compound; space group; system; theory; remark; result; experiment
NiPdZr2; P4/mmm, no. 123; -; PET-OMat-S (machine-learned potential); -; average volume per atom 17.6 Å3/atom; -
SnCe2O6; P-3m1, no. 164; -; SevenNet-l3i5 (machine-learned potential); -; lowest zone-center optical phonon frequency (negative if imaginary) 78.54 cm⁻¹; -
TaHfSe4; P2/m; -; rev-vdW-DF2; -; heat of formation -1.05 eV per atom; -
SnHfO4; Pnc2, no. 30; -; PBE0@PBE; -; theoretical VBM–CBM gap 5.52 eV; -
RuMoV2; Fm-3m, no. 225; at p = 6 GPa; WC; doubtful; Fermi velocity averaged over the Fermi surface 3.175 10⁵ m/s; -
selenium; Pmma, no. 51; -; vdW-DF-cx; doubtful: it relaxed to a cell whose proportions differ from the given one's by over 8%; average volume per atom 22.1 Å3/atom; Se (P21/c): volume 29.25 Å³/atom (150 K, diffraction)
ordered Al0.75Ga0.25Sb0.5As0.5; Cmm2, no. 35; -; HSE06@PBE; -; theoretical VBM–CBM gap 1.03 eV; -
B2NP; P-6m2; -; DFT-LDA; -; heat of formation 0.04 eV per atom; -
ordered Mg0.25Zn0.75O; Pm-3m, no. 221; -; DFT-LDA; -; heat of formation -2.00 eV per atom; -
L12 Pb3Na; -; -; PET-OMAD-S (machine-learned potential); -; average volume per atom 28.6 Å3/atom; volume 28.93 Å³/atom (diffraction)
Sn2NaAs2; R-3m, no. 166; -; GGA-PBEsol; -; DOS within ~0.2 eV of EF 0.324 states/eV per atom; -
delafossite CoPdO2; -; -1% [11-20] uniaxial strain; PW91; doubtful; DOS within ~0.2 eV of EF 0.185 states/eV per atom; -
CaLiP; P-62m, no. 189; -; GGA-PBEsol; without LO-TO splitting; highest-frequency Γ mode without LO–TO splitting 399 cm⁻¹; -
In3Sc2Y3N8; Cm, no. 8; -; GGA-PBEsol; -; theoretical VBM–CBM gap 1.09 eV; -
Cu3TaAs2I2; Cmm2; -0.75% biaxial strain in the (010) plane; r²SCAN; doubtful; average electron effective mass 0.93 mₑ; -
Ti2Zr; P6/mmm, no. 191; +1.5% isotropic strain within the (0001) plane; GGA-PBE; without LO-TO splitting; highest-frequency Γ mode without LO–TO splitting 183 cm⁻¹; -
Ga4P2AsSb; Amm2; +1.5% uniaxial strain along [100]; optB88-vdW; doubtful: the gap is so narrow that the bands may be crossed or inverted; theoretical VBM–CBM gap 0.03 eV; -
CoRuNiSi6; P3m1; -; MACE-MPA-0 (machine-learned potential); -; lowest zone-center optical phonon frequency (negative if imaginary) 71.76 cm⁻¹; -
Mg2AsBr; R3m, no. 160; -; PBE+D3(BJ); -; "length of lattice vector a 4.365 Å; unit-cell edge length c 20.30 Å; D_calc 3.026 g/cm3; mean nearest-neighbor separation 2.552 Å"; -
Co7Ge4; P-6m2; -; PW91; -; "DOS within ~0.4 eV of EF 1.063 states/eV per atom; spin polarization near EF -30.07 %; maximum site-projected spin moment 0.997 μ_B"; -
CaKCO3F; P-6m2, no. 187; -1.2% isotropic strain within the (0001) plane; PBE+D3; -; "average ε∞ 2.451; zero-frequency electronic refractive index (directional average) 1.565; optical birefringence (extraordinary minus ordinary) -0.131"; -
MoPtSe4; P3m1, no. 156; -; DFT-LDA; doubtful; DOS within ~0.2 eV of EF 0.233 states/eV per atom; -
hexagonal diamond Si; P63/mmc; -; GGA-PBE; -; theoretical lowest direct bandgap 0.978 eV; Si (diamond, Fd-3m): smallest direct gap 3.35 eV (0 K, at zone centre)
ScLiSTe; Pmm2, no. 25; -; revTPSS; -; average volume per atom 22.3 Å3/atom; -